{"compound": "NiPt intermetallic", "space_group": "No. 166", "system": "+0.75% biaxial strain in the (10-10) plane", "method": "r2SCAN meta-GGA", "cell parameter a [Å]": 2.693, "unit-cell parameter c [Å]": 12.81, "calculated density [g/cm³]": 15.61, "mean nearest-neighbor separation [Å]": 2.644, "smallest first-neighbour distance of nickel [Å]": 2.644, "largest Ni–ligand distance in the first coordination shell [Å]": 2.720}
{"compound": "BiSAt", "space_group": "No. 11", "system": "+4.5% uniaxial strain along [100]", "method": "r2SCAN+D3(BJ)", "cell parameter a [Å]": 7.407, "b [Å]": 4.194, "unit-cell parameter c [Å]": 7.273, "calculated density [g/cm³]": 6.690, "mean nearest-neighbor separation [Å]": 2.880, "smallest first-neighbour distance of astatine [Å]": 3.314}
{"compound": "strontium palladium telluride SrPdTe", "space_group": "No. 109", "method": "r2SCAN meta-GGA", "cell parameter a [Å]": 4.488, "unit-cell parameter c [Å]": 16.25, "calculated density [g/cm³]": 6.528, "mean nearest-neighbor separation [Å]": 2.906}
{"compound": "In2SbBi", "space_group": "P-4m2", "method": "r2SCAN meta-GGA", "cell parameter a [Å]": 4.701, "unit-cell parameter c [Å]": 6.674, "calculated density [g/cm³]": 6.310, "mean nearest-neighbor separation [Å]": 2.870, "mean bond length at the In site for 4-fold coordination [Å]": 2.883}
{"compound": "chalcopyrite AgTlSe2", "method": "r2SCAN meta-GGA", "cell parameter a [Å]": 6.177, "unit-cell parameter c [Å]": 12.27, "calculated density [g/cm³]": 6.672, "mean nearest-neighbor separation [Å]": 2.655, "smallest first-neighbour distance of selenium [Å]": 2.641, "largest Se–ligand distance in the first coordination shell [Å]": 2.697}
{"compound": "NiSn intermetallic", "space_group": "No. 194", "system": "-1.5% uniaxial strain along [0001]", "method": "r2SCAN meta-GGA", "cell parameter a [Å]": 3.965, "unit-cell parameter c [Å]": 4.967, "calculated density [g/cm³]": 8.711, "mean nearest-neighbor separation [Å]": 2.544, "smallest first-neighbour distance of tin [Å]": 2.604, "largest Sn–ligand distance in the first coordination shell [Å]": 2.604, "experiment": "unstrained NiSn (NiAs type, P63/mmc): a = 4.05, c = 5.12 Å"}
{"compound": "Sn2Ge3SiN8", "space_group": "No. 160", "system": "-1.5% uniaxial strain along [0001]", "method": "r2SCAN meta-GGA", "cell parameter a [Å]": 5.963, "unit-cell parameter c [Å]": 14.52, "calculated density [g/cm³]": 6.637, "mean nearest-neighbor separation [Å]": 1.928, "smallest first-neighbour distance of tin [Å]": 2.003, "largest Sn–ligand distance in the first coordination shell [Å]": 2.134}
{"compound": "2H-tungsten telluride", "space_group": "No. 194", "system": "+2% uniaxial strain along [0001]", "method": "r2SCAN+rVV10", "cell parameter a [Å]": 3.541, "unit-cell parameter c [Å]": 14.53, "calculated density [g/cm³]": 9.242, "mean nearest-neighbor separation [Å]": 2.727, "smallest first-neighbour distance of tellurium [Å]": 2.727, "largest Te–ligand distance in the first coordination shell [Å]": 2.727, "experiment": "unstrained WTe2 (Pmn21): density = 9.4 g/cm³"}
{"compound": "aluminium selenide", "space_group": "No. 44", "method": "r2SCAN meta-GGA", "cell parameter a [Å]": 3.850, "b [Å]": 11.66, "unit-cell parameter c [Å]": 5.641, "calculated density [g/cm³]": 3.816, "mean nearest-neighbor separation [Å]": 2.361, "experiment": "Al2Se3 (α): density = 3.91 g/cm³"}
{"compound": "titanium tantalum niobium carbide TiTa2NbC4", "space_group": "No. 123", "method": "r2SCAN meta-GGA", "cell parameter a [Å]": 3.142, "unit-cell parameter c [Å]": 8.854, "calculated density [g/cm³]": 10.46, "mean nearest-neighbor separation [Å]": 2.184}
{"compound": "YGeS", "space_group": "No. 129", "method": "DFT (PBEsol)", "cell parameter a [Å]": 3.735, "unit-cell parameter c [Å]": 8.682, "calculated density [g/cm³]": 5.308, "mean nearest-neighbor separation [Å]": 2.700}
{"compound": "aluminium thiophosphate", "space_group": "No. 23", "method": "r2SCAN+D3(BJ)", "cell parameter a [Å]": 5.615, "b [Å]": 5.633, "unit-cell parameter c [Å]": 9.177, "calculated density [g/cm³]": 2.130, "mean nearest-neighbor separation [Å]": 2.083}
{"compound": "lead tin mercury sulfide Pb2Sn2HgS5", "space_group": "No. 8", "system": "+0.75% biaxial strain in the (010) plane", "method": "HSE06 hybrid DFT", "cell parameter a [Å]": 7.421, "b [Å]": 4.190, "unit-cell parameter c [Å]": 16.93, "calculated density [g/cm³]": 6.393, "mean nearest-neighbor separation [Å]": 2.648, "smallest first-neighbour distance of sulfur [Å]": 2.366}
{"compound": "ScHf3Zr2 intermetallic", "space_group": "No. 189", "method": "r2SCAN meta-GGA", "cell parameter a [Å]": 5.590, "unit-cell parameter c [Å]": 5.080, "calculated density [g/cm³]": 9.213, "mean nearest-neighbor separation [Å]": 3.147}
{"compound": "TiPtNiZn", "space_group": "F222", "method": "r2SCAN meta-GGA", "cell parameter a [Å]": 5.447, "b [Å]": 5.448, "unit-cell parameter c [Å]": 7.287, "calculated density [g/cm³]": 11.27, "mean nearest-neighbor separation [Å]": 2.651, "mean bond length at the Pt site for 12-fold coordination [Å]": 2.675}
{"compound": "barium strontium calcium sulfide Ba2SrCaS4", "space_group": "No. 10", "method": "r2SCAN meta-GGA", "cell parameter a [Å]": 7.520, "b [Å]": 4.343, "unit-cell parameter c [Å]": 7.556, "calculated density [g/cm³]": 3.784, "mean nearest-neighbor separation [Å]": 3.022, "conventional unit cell angle β [deg]": 109.4}
{"compound": "strontium disulfide", "space_group": "No. 140", "system": "at 4.5 GPa", "method": "r2SCAN meta-GGA", "cell parameter a [Å]": 5.997, "unit-cell parameter c [Å]": 7.461, "calculated density [g/cm³]": 3.756, "mean nearest-neighbor separation [Å]": 2.397, "smallest first-neighbour distance of strontium [Å]": 3.023, "largest Sr–ligand distance in the first coordination shell [Å]": 3.023, "experiment": "SrS2 (I4/mcm) at ambient pressure: a = 6.095, c = 7.616 Å (cell quoted from ICSD entry 642)"}
{"compound": "NaScBi2O6", "space_group": "R3", "system": "-1.5% biaxial strain in the (0001) plane", "method": "r2SCAN meta-GGA", "cell parameter a [Å]": 5.520, "unit-cell parameter c [Å]": 15.74, "calculated density [g/cm³]": 6.979, "mean nearest-neighbor separation [Å]": 2.119, "smallest first-neighbour distance of bismuth [Å]": 2.076, "largest Bi–ligand distance in the first coordination shell [Å]": 2.436}
{"compound": "In2GaTe3", "space_group": "P-3m1", "method": "r2SCAN meta-GGA", "cell parameter a [Å]": 4.321, "unit-cell parameter c [Å]": 10.64, "calculated density [g/cm³]": 6.586, "mean nearest-neighbor separation [Å]": 3.047, "smallest first-neighbour distance of indium [Å]": 3.050, "largest In–ligand distance in the first coordination shell [Å]": 3.107}
{"compound": "RbH2SI", "space_group": "No. 51", "method": "r2SCAN meta-GGA", "cell parameter a [Å]": 10.02, "b [Å]": 5.206, "unit-cell parameter c [Å]": 6.381, "calculated density [g/cm³]": 2.459, "mean nearest-neighbor separation [Å]": 2.077}
{"compound": "hafnium zirconium titanium oxide HfZr2TiO8", "space_group": "No. 44", "method": "r2SCAN meta-GGA", "cell parameter a [Å]": 6.777, "b [Å]": 6.779, "unit-cell parameter c [Å]": 6.353, "calculated density [g/cm³]": 6.109, "mean nearest-neighbor separation [Å]": 2.018}
{"compound": "cadmium mercury zinc sulfide Cd3Hg2Zn3S8", "space_group": "No. 156", "system": "at 1.5 GPa", "method": "HSE06 hybrid DFT", "cell parameter a [Å]": 4.003, "unit-cell parameter c [Å]": 26.47, "calculated density [g/cm³]": 5.385, "mean nearest-neighbor separation [Å]": 2.428, "smallest first-neighbour distance of zinc [Å]": 2.326, "largest Zn–ligand distance in the first coordination shell [Å]": 2.414}
{"compound": "cesium rubidium fluoride CsRb4F5", "space_group": "No. 12", "method": "r2SCAN meta-GGA", "cell parameter a [Å]": 13.39, "b [Å]": 4.039, "unit-cell parameter c [Å]": 9.899, "calculated density [g/cm³]": 4.059, "mean nearest-neighbor separation [Å]": 2.804, "conventional unit cell angle β [deg]": 119.5}
{"compound": "Sn2Ge3S2Se3", "space_group": "R3m", "system": "at 2 GPa", "method": "r2SCAN meta-GGA", "cell parameter a [Å]": 3.938, "unit-cell parameter c [Å]": 51.42, "calculated density [g/cm³]": 5.455, "mean nearest-neighbor separation [Å]": 2.670, "smallest first-neighbour distance of sulfur [Å]": 2.572, "largest S–ligand distance in the first coordination shell [Å]": 2.947}